Calculated properties

marcasite-type RuSb2 (Pnnm) was studied in LAK, where its longitudinal elastic wave velocity equals 4.96 km s⁻¹, its shear sound velocity equals 3.03 km s⁻¹ and its T<sub>Debye</sub> equals 349 K. When it is measured, the Debye temperature is 359 K (single crystal, calorimetric, specific heat). PtTe (R-3m) was studied in MS2, where its longitudinal elastic wave velocity equals 2.93 km s⁻¹, its shear sound velocity equals 1.55 km s⁻¹ and its T<sub>Debye</sub> equals 178 K. Within DFT (PBEsol), chromium tetraphosphide (CrP<sub>4</sub>) (C2/c, No. 15) is found to have a longitudinal elastic wave velocity of 8.39 km s⁻¹, a shear sound velocity of 5.19 km s⁻¹ and a T<sub>Debye</sub> of 688 K. NaI (Fm-3m) was studied in r2SCAN+rVV10, where its longitudinal elastic wave velocity equals 2.97 km s⁻¹, its shear sound velocity equals 1.70 km s⁻¹ and its T<sub>Debye</sub> equals 174 K. When it is measured, the longitudinal speed of sound is 2.72 km/s (298 K), the transverse speed of sound is 1.518 km/s (NaCl structure, polycrystal, derived from elastic constants and density, VRH average) and the Debye temperature is 167 K (NaCl structure, 298 K, from elastic constants). full-Heusler Ni<sub>2</sub>HfSn was studied in OFR2, where its longitudinal elastic wave velocity equals 4.61 km s⁻¹, its shear sound velocity equals 2.14 km s⁻¹ and its T<sub>Debye</sub> equals 287 K. Measurements on Ni2HfSn (Fm-3m) find a Debye temperature of 280 K (calorimetric, low-temperature specific heat). Within MS2, dicalcium cuprate (Ca<sub>2</sub>CuO<sub>3</sub>) (Immm, No. 71) is found to have a longitudinal elastic wave velocity of 7.08 km s⁻¹, a shear sound velocity of 4.03 km s⁻¹ and a T<sub>Debye</sub> of 565 K. Measurements on it find a Debye temperature of 521 K (single crystal, calorimetric, heat capacity). orthopyroxene manganese metagermanate was studied in PBE+U, where its longitudinal elastic wave velocity equals 5.47 km s⁻¹, its shear sound velocity equals 2.96 km s⁻¹ and its T<sub>Debye</sub> equals 419 K. As measured, it has a Debye temperature of 230 K (orthopyroxene (enstatite type), calorimetric, from heat capacity between 15.6 and 29 K). As measured, MnGeO3 (ilmenite structure, R-3) has a longitudinal speed of sound of 6.96 km/s (polycrystal) and a transverse speed of sound of 3.61 km/s (polycrystal). Within revPBE+D3, monoclinic Cu2GeS3 (Cc) is found to have a longitudinal elastic wave velocity of 5.30 km s⁻¹, a shear sound velocity of 2.67 km s⁻¹ and a T<sub>Debye</sub> of 338 K. In experiments on it, the longitudinal speed of sound is 5.66 km/s (298 K, ultrasonic) and the Debye temperature is 252 K. Within MS2, Ba2NiWO6 (Fm-3m) is found to have a longitudinal elastic wave velocity of 5.60 km s⁻¹, a shear sound velocity of 3.11 km s⁻¹ and a T<sub>Debye</sub> of 436 K. Within BEEF-vdW, half-Heusler titanium nickel stannide is found to have a longitudinal elastic wave velocity of 5.41 km s⁻¹, a shear sound velocity of 3.04 km s⁻¹ and a T<sub>Debye</sub> of 386 K. When it is measured, the Debye temperature is 417 K (calorimetric, low-temperature specific heat). lithium metaaluminate (LiAlO<sub>2</sub>) (P4<sub>1</sub>2<sub>1</sub>2, No. 92) was studied in optB88-vdW, where its longitudinal elastic wave velocity equals 8.03 km s⁻¹, its shear sound velocity equals 4.49 km s⁻¹ and its T<sub>Debye</sub> equals 675 K. Experimentally, LiAlO2 (phase not stated) has a Debye temperature of 676 K (calorimetric, low-temperature heat capacity). cubic trisilicon tetranitride was studied in BEEF-vdW, where its longitudinal elastic wave velocity equals 12.6 km s⁻¹, its shear sound velocity equals 7.98 km s⁻¹ and its T<sub>Debye</sub> equals 1272 K. Experiment gives Si3N4 (Fd-3m) a longitudinal speed of sound of 12.55 km/s (cubic spinel (gamma), ceramic, Brillouin scattering) and a transverse speed of sound of 7.84 km/s (cubic spinel (gamma), ceramic, Brillouin scattering). Experiment gives Si3N4 (phase not stated) a Debye temperature of 1248 K. Within DFT (PBE), YAB (YAl3(BO3)4) (R32) is found to have a longitudinal elastic wave velocity of 9.03 km s⁻¹, a shear sound velocity of 4.79 km s⁻¹ and a T<sub>Debye</sub> of 750 K. Experimentally, it has a Debye temperature of 820 K (calorimetric, approximate, from specific heat at 1.5-25 K). Within AM05, spinel CuRh<sub>2</sub>S<sub>4</sub> is found to have a longitudinal elastic wave velocity of 5.43 km s⁻¹, a shear sound velocity of 2.48 km s⁻¹ and a T<sub>Debye</sub> of 326 K. Within r2SCAN+D3, hexagonal rhenium diboride is found to have a longitudinal elastic wave velocity of 7.70 km s⁻¹, a shear sound velocity of 4.82 km s⁻¹ and a T<sub>Debye</sub> of 756 K. As measured, it has a Debye temperature of 738 K (polycrystal, 300 K, from elastic constants, resonant ultrasound spectroscopy). Within MS2, chalcopyrite CdGeAs2 (I-42d) is found to have a longitudinal elastic wave velocity of 4.28 km s⁻¹, a shear sound velocity of 2.34 km s⁻¹ and a T<sub>Debye</sub> of 264 K. As measured, it has a longitudinal speed of sound of 3.78 km/s and a Debye temperature of 257 K (chalcopyrite, 4.2 K, from elastic constants). tetragonal thallium monoselenide (I4/mcm, No. 140) was studied in r2SCAN meta-GGA, where its longitudinal elastic wave velocity equals 2.34 km s⁻¹, its shear sound velocity equals 1.26 km s⁻¹ and its T<sub>Debye</sub> equals 134 K. In the lab, it shows a Debye temperature of 180 K (tetragonal). beta-carborundum was studied in r2SCAN meta-GGA, where its longitudinal elastic wave velocity equals 12.4 km s⁻¹, its shear sound velocity equals 7.94 km s⁻¹ and its T<sub>Debye</sub> equals 1182 K. As measured, it has a longitudinal speed of sound of 11.2 km/s (cubic) and a Debye temperature of 1200 K (3C, quoted as acoustic-phonon Debye temperature, approximate). As measured, SiC (phase not stated) has a transverse speed of sound of 7.27 km/s. Within AM05, indium monophosphide (InP) is found to have a longitudinal elastic wave velocity of 4.80 km s⁻¹, a shear sound velocity of 2.65 km s⁻¹ and a T<sub>Debye</sub> of 296 K. In experiments on it, the longitudinal speed of sound is 4.99 km/s, the transverse speed of sound is 3.103 km/s (zincblende, 300 K, one of two shear modes) and the Debye temperature is 420 K (zincblende, 273 K, calorimetric). Within RPBE, Th3P4-type La<sub>3</sub>Se<sub>4</sub> is found to have a longitudinal elastic wave velocity of 3.52 km s⁻¹, a shear sound velocity of 1.63 km s⁻¹ and a T<sub>Debye</sub> of 180 K. As measured, it has a Debye temperature of 201 K (calorimetric, low-temperature heat capacity). Within vdW-DF2, corundum (aluminium oxide) is found to have a longitudinal elastic wave velocity of 10.4 km s⁻¹, a shear sound velocity of 6.07 km s⁻¹ and a T<sub>Debye</sub> of 958 K. In the lab, it shows a longitudinal speed of sound of 11.15 km/s (α, acoustic velocity for backward Brillouin scattering), a transverse speed of sound of 6.4 km/s (corundum) and a Debye temperature of 1025.7 K (α-Al2O3 (trigonal), single crystal, 300 K, from elastic constants, from Hill average moduli, resonance). filled skutterudite LaFe<sub>4</sub>Sb<sub>12</sub> was studied in AM05, where its longitudinal elastic wave velocity equals 4.68 km s⁻¹, its shear sound velocity equals 2.74 km s⁻¹ and its T<sub>Debye</sub> equals 322 K. As measured, LaFe4Sb12 (Im-3) has a longitudinal speed of sound of 4.6 km/s (skutterudite, 298 K, 99% dense), a transverse speed of sound of 2.71 km/s (skutterudite, 298 K, 99% dense) and a Debye temperature of 315 K (skutterudite, 298 K, from elastic constants, 99% dense). Within vdW-DF2, B33 ZrNi (Cmcm) is found to have a longitudinal elastic wave velocity of 4.91 km s⁻¹, a shear sound velocity of 2.17 km s⁻¹ and a T<sub>Debye</sub> of 275 K. In the lab, ZrNi (Cmcm) shows a Debye temperature of 270 K (CrB type). tetragonal strontium molybdate(VI) was studied in BEEF-vdW, where its longitudinal elastic wave velocity equals 4.72 km s⁻¹, its shear sound velocity equals 2.62 km s⁻¹ and its T<sub>Debye</sub> equals 347 K. In the lab, it shows a longitudinal speed of sound of 5.106 km/s (298 K, Hill average from single-crystal elastic constants, ultrasonic pulse), a transverse speed of sound of 2.83 km/s (298 K, Hill average from single-crystal elastic constants, ultrasonic pulse) and a Debye temperature of 373 K (calorimetric, relaxation calorimetry). cubic niobium stannide was studied in optB88-vdW, where its longitudinal elastic wave velocity equals 4.81 km s⁻¹, its shear sound velocity equals 1.78 km s⁻¹ and its T<sub>Debye</sub> equals 225 K. Measurements on it find a Debye temperature of 228 K (A15, calorimetric, specific heat). Within DFT (PBEsol), EuAuSb (P6<sub>3</sub>/mmc, No. 194) is found to have a longitudinal elastic wave velocity of 3.10 km s⁻¹, a shear sound velocity of 1.70 km s⁻¹ and a T<sub>Debye</sub> of 190 K. Within r2SCAN meta-GGA, barium manganese arsenide (BaMn<sub>2</sub>As<sub>2</sub>) (I4/mmm, No. 139) is found to have a longitudinal elastic wave velocity of 3.98 km s⁻¹, a shear sound velocity of 2.29 km s⁻¹ and a T<sub>Debye</sub> of 263 K. In experiments on it, the Debye temperature is 246 K (tetragonal ThCr2Si2-type, calorimetric, low-temperature heat capacity). LuNiC2 (Amm2) was studied in PBE+D3, where its longitudinal elastic wave velocity equals 5.81 km s⁻¹, its shear sound velocity equals 3.38 km s⁻¹ and its T<sub>Debye</sub> equals 493 K. As measured, LuNiC2 (monoclinic CDW superstructure, Cm) has a Debye temperature of 500 K (single crystal, calorimetric, low temperature specific heat). L12 ZrRh<sub>3</sub> was studied in rev-vdW-DF2, where its longitudinal elastic wave velocity equals 5.92 km s⁻¹, its shear sound velocity equals 3.29 km s⁻¹ and its T<sub>Debye</sub> equals 438 K. Experimentally, ZrRh3 (Pm-3m) has a Debye temperature of 436 K (calorimetric). B20 iron monosilicide was studied in r2SCAN meta-GGA, where its longitudinal elastic wave velocity equals 7.70 km s⁻¹, its shear sound velocity equals 4.60 km s⁻¹ and its T<sub>Debye</sub> equals 682 K. In the lab, FeSi (P213) shows a Debye temperature of 690 K (from elastic constants, ultrasonic elastic constants). boron subphosphide (B<sub>6</sub>P) (R-3m, No. 166) was studied in AM05, where its longitudinal elastic wave velocity equals 13.2 km s⁻¹, its shear sound velocity equals 8.52 km s⁻¹ and its T<sub>Debye</sub> equals 1356 K. When it is measured, the Debye temperature is 1160 K (boron carbide type, from elastic constants, sound velocities). wolfram (W) was studied in r2SCAN+D3, where its longitudinal elastic wave velocity equals 5.33 km s⁻¹, its shear sound velocity equals 2.94 km s⁻¹ and its T<sub>Debye</sub> equals 389 K. In the lab, it shows a longitudinal speed of sound of 5410 m/s (polycrystal, drawn), a transverse speed of sound of 2.9092 km/s and a Debye temperature of 400 K (low-temperature value).